BaHg₂ZnS₄ (space group I222, no. 23) was studied in G₀W₀@r2SCAN, where its theoretical Eg (G0W0) equals 2.35 eV.
Measurements on CdCl2 (R-3m) find a band gap of 6.4 eV (single crystal, near-normal-incidence reflectance). CdCl₂ (space group P3̄m1, no. 164) was studied in G₀W₀@r2SCAN, where its theoretical Eg (G0W0) equals 5.97 eV.